Formula	Space group	Case	Functional	Remark	Volume [Å³/atom]	observed
TiMoSi4	Amm2	-	DFT (PBEsol)	-	13.9	-
MgCoO2	P3m1	-	rigid-ion Morse (force field)	not the ground state	12.0	-
ZrSnSe4	I-4	-	MACE-MPA-0 (machine-learned potential)	doubtful: it relaxed to a cell whose proportions differ from the given one's by over 8%	39.7	-
K2CoV2O7	P-42_1m	-	PBE+U	-	17.5	-
rock-salt SnAs	Fm-3m	-	r2SCAN meta-GGA	-	23.7	-
T′-phase La2CuO4	-	+1.2% [110] uniaxial strain	DFT (PBEsol)	-	14.1	unstrained La2CuO4 (Cmce): volume 13.58 Å³/atom (diffraction)
Ag6AsPO8	P23	P = 8 GPa	DFT (PBEsol)	-	12.9	-
WMo3N4	P63mc	-1% biaxial strain in the (0001) plane	PET-MAD-S 1.6 (machine-learned potential)	-	9.9	-
ordered Sn0.4Ge0.6Te	C2/m	-	PET-OMat-S (machine-learned potential)	-	29.4	-
ordered Sn0.25Ge0.75O2	Cmmm	-	DFT (PBE)	-	10.5	-
orthorhombic LaGaO3	Pnma	-	DFT (PBEsol)	-	11.8	volume 11.78 Å³/atom (diffraction)
ZrSnS4	I-4	-	DFT-LDA	-	25.4	-
SiSn	Imm2	-1.2% biaxial strain in the (001) plane	MACE-MPA-0+D3(BJ) (machine-learned potential)	-	26.3	-
InGa7N8	P3m1	-	GFN1-xTB (tight binding)	-	13.4	-
Ba3Ti2SnO9	Amm2	+1.6% [001] uniaxial strain	DFT (PBE)	-	13.7	-
TiWAl2	Cmmm	-	DFT (PBEsol)	-	15.3	-
In2Ga	Cmmm	-	DFT (PBEsol)	-	23.0	-
LaIr3	R-3m	-	MACE-MPA-0 (machine-learned potential)	-	18.9	-
Ca3NCl3	Pm-3m	at 0.5 GPa	PBE+D3(BJ)	-	21.6	-
ordered Ge0.25Si0.75O2	P3	-	DFT (PBE)	-	16.7	-
GeSi2O6	C222	-	rigid-ion Morse (force field)	-	14.9	-
HfMnZn	Ama2	-	PET-OMat-S (machine-learned potential)	-	15.1	-
MnSb2O6	P321	-	PBE+U	-	12.3	volume 11.75 Å³/atom (diffraction)
InBPSb	P3m1	-	DFT-LDA	-	19.7	-